DFT results

cubic AuIn2 (space group Fm-3m, no. 225) / PBEsol / volume: 23 Å³ per atom [measured: volume = 22.91 Å³/atom (diffraction)]
rock-salt ZrN (space group Fm-3m), +3% biaxial strain in the (111) plane / LDA / volume: 12 Å³ per atom [measured: unstrained ZrN (Fm-3m): volume = 11.99 Å³/atom (diffraction)]
monoclinic CaMgAu2 (space group C2/m, no. 12) / PBEsol / volume: 21 Å³ per atom
monoclinic YInSe3 (space group P21/m, no. 11) / PET-OMAD-S (machine-learned potential) / volume: 29 Å³ per atom
monoclinic Sc3SeS (space group P2/m, no. 10) / vdW-DF3-opt2 / volume: 20 Å³ per atom
tetragonal Ga4NP2As (space group I-42m, no. 121) / MS0 / volume: 18 Å³ per atom
hexagonal WPt5 (space group P-62m, no. 189) / HSE06 / volume: 15 Å³ per atom
cubic ScZrAl4 (space group F-43m, no. 216) / HSE06 / volume: 18 Å³ per atom